Calculated properties

* KBaFeH<sub>7</sub> (space group P-42<sub>1</sub>m): HSE06 calculated E<sub>g</sub>^dir 3.68 eV
* Li<sub>2</sub>TiTeO<sub>6</sub> (space group Pnn2): HSE06 calculated E<sub>g</sub>^dir 4.23 eV [experiment: band gap = 3.67 eV]
* Sr<sub>2</sub>CaO<sub>3</sub> (space group C2/c): r2SCAN calculated E<sub>g</sub>^dir 4.00 eV
* karrooite (magnesium dititanate): r²SCANh calculated E<sub>g</sub>^dir 4.24 eV, crystal density 3.69 g cm⁻³, energy relative to the most stable decomposition products -2 meV atom⁻¹ [experiment: band gap = 3.6 eV (298 K), density = 3.66 g/cm³]